Calculated properties

SnGeSi2O8 (Immm) was studied in HSE06@PBE, where its theoretical smallest direct gap equals 4.408 eV. Nb2SnC MAX phase was studied in DFT (PBEsol), where its volume equals 15.5 Å³ per atom. Within DFT (PBE), AgAu5Sn2 (Pm) is found to have a formation energy of -0.03 eV per atom. Ti4CN (I-4m2) was studied in PET-MAD-S 1.6 (machine-learned potential), where its volume equals 12.9 Å³ per atom. Within PET-OMat-S (machine-learned potential), YZnIn (Imma) is found to have a lowest optical phonon at the zone centre (negative if imaginary) of 35.71 cm⁻¹. Within r²SCAN+D3(BJ), As2Sb2Se3Te3 (Cm) (remark: doubtful: it includes the strain energy of another functional's geometry) is found to have a formation energy of -0.08 eV per atom. BaSrHfNbO6 (F-43m) was studied in MACE-MPA-0 (machine-learned potential), where its volume equals 14.3 Å³ per atom. Hg4SSe3 (P3m1) (+1.2% biaxial strain parallel to (0001)) was studied in r2SCAN meta-GGA, where its energy relative to the unstrained cell equals 2.072 meV/atom and its mean in-plane stress, positive in tension equals 0.979 GPa. Within DFT-LDA, Mg2Cu3O5 (Imm2) is found to have a density of states within about 0.2 eV of the Fermi level of 0.778 states/eV per atom. monoclinic MnSb2S4 (+1.5% (001) biaxial strain, out-of-plane dimension fixed) was studied in DFT-LDA, where its net magnetic moment equals 0.71 μB per atom. Within PET-OMat-S (machine-learned potential), α-NaS (P-62m) is found to have a volume of 22.9 Å³ per atom. In the lab, NaS (R-3m) shows a volume of 26.23 Å³/atom (diffraction). Within DFT (PBE), SnSi7C4Ge4 (P3m1) (+1.6% biaxial strain in the (0001) plane) is found to have a density of states within about 0.4 eV of the Fermi level of 0.109 states/eV per atom. Within WC, cubic perovskite SrNbO3 (-1% biaxial strain parallel to (001)) is found to have a density of states within about 0.2 eV of the Fermi level of 0.232 states/eV per atom, an energy relative to the unstrained cell of 3.227 meV/atom and a mean in-plane stress, positive in tension of -4.190 GPa. SnCdS2 (R-3m) (fixed SnGeS2 cell) was studied in DFT (PBEsol) (remark: doubtful: the gap is so narrow that the bands may be crossed or inverted), where its theoretical band gap equals 0.06 eV. Within DFT (PBE), In3Ga2As5 (Cm) (-1% biaxial strain in the (100) plane) is found to have an energy relative to the unstrained cell of 2.129 meV/atom and a mean in-plane stress, positive in tension of -1.125 GPa. Within r2SCAN meta-GGA, MgH2SO5 (C2/c) is found to have a theoretical band gap of 6.45 eV.